Computed values

beta-Si2U, +3% equibiaxial strain in (10-10), other strain components zero | WC | net magnetization 0.58 Bohr magnetons per atom
nickel vanadium oxide NiVO4 in P2/c, pressure: 4.5 GPa | PBEsol | net magnetization 0.15 Bohr magnetons per atom
B2 TiAu in Pm-3m | LDA (VWN) (remark: doubtful) | net magnetization 0.13 Bohr magnetons per atom
Pt3Ni4Cu intermetallic in I4/mmm, pressure: 15 GPa | r²SCAN (remark: doubtful) | net magnetization 0.49 Bohr magnetons per atom
Co3CuAl2 intermetallic in P3m1, pressure: 6 GPa | PBEsol | net magnetization 0.55 Bohr magnetons per atom
calcium cobalt antimonide CaCoSb2 in P4/nmm, pressure: 8 GPa | r²SCAN | net magnetization 0.20 Bohr magnetons per atom
Co2Pt2PdNi in P4mm, -1.5% biaxial strain in the (001) plane | PBEsol | net magnetization 0.90 Bohr magnetons per atom
manganese copper germanide Mn2Cu3Ge in P63/mmc | WC (remark: not the ground state) | net magnetization 1.19 Bohr magnetons per atom
GdKSSe in R3m | PBEsol | net magnetization 1.75 Bohr magnetons per atom
MoPt3 intermetallic in Pm-3m, biaxially strained by +1.5% in the (001) plane | HSE06 | net magnetization 0.55 Bohr magnetons per atom
bismuth thallium iron oxide BiTl2FeO6 in P1, 120° spin spiral | HISS | net magnetization 0.00 Bohr magnetons per atom
Fe5CoNi6 intermetallic in Immm | r²SCAN | net magnetization 1.69 Bohr magnetons per atom
SrCoCdGa2 intermetallic in P4/mmm, same cell size and shape as SrCoZnGa2 | PBEsol | net magnetization 0.00 Bohr magnetons per atom
lanthanum zinc iridium oxide La2ZnIrO6 in P21/c, pressure: 2.5 GPa | r²SCAN | net magnetization 0.10 Bohr magnetons per atom
gadolinium copper oxide GdCu2O4 in I41/a | PBEsol | net magnetization 1.12 Bohr magnetons per atom
MnIn12 intermetallic in Im-3, pressure: 1 GPa | vdW-DF-cx | net magnetization 0.27 Bohr magnetons per atom
gadolinium carbide Gd2C in R-3m | PBEsol | net magnetization 5.09 Bohr magnetons per atom; vs lab value: saturation moment per atom = 5.2 μB (anti-CdCl2-type layered rhombohedral, single crystal, 2 K, vibrating sample magnetometry)
UNi4In intermetallic in F-43m, ε_[110] = +1.5%, uniaxial | r²SCAN | net magnetization 0.28 Bohr magnetons per atom
Fe3Co3Pt4 intermetallic in P3m1 | vdW-DF2 | net magnetization 1.37 Bohr magnetons per atom
Hf2VS2Se4 in P-3m1 | r²SCAN+D3(BJ) | net magnetization 0.12 Bohr magnetons per atom
RuVCoGa intermetallic in F-43m | PBEsol | net magnetization 0.24 Bohr magnetons per atom; vs lab value: RuVCoGa (alloy, Pm-3m): saturation moment per atom = 0.21 μB (5 K, VSM magnetisation isotherm up to 40 kOe)
PtMn in P4/mmm, +3% biaxial strain in the (100) plane | HSE03 | net magnetization 0.00 Bohr magnetons per atom
Mn2FePtNi8 intermetallic in Cm, biaxially strained by -0.8% in the (100) plane | PBEsol | net magnetization 1.19 Bohr magnetons per atom
VCu3 intermetallic in Pm-3m, same cell size and shape as VIr3 | PBEsol+SOC | net magnetization 0.77 Bohr magnetons per atom